Simulation summary

Within r2SCAN meta-GGA, rock-salt HgSe in Fm-3m is found to have an atomic volume of 23.6 A^3/atom. When HgSe (F-43m) is measured, the volume is 28.15 Å³/atom (diffraction).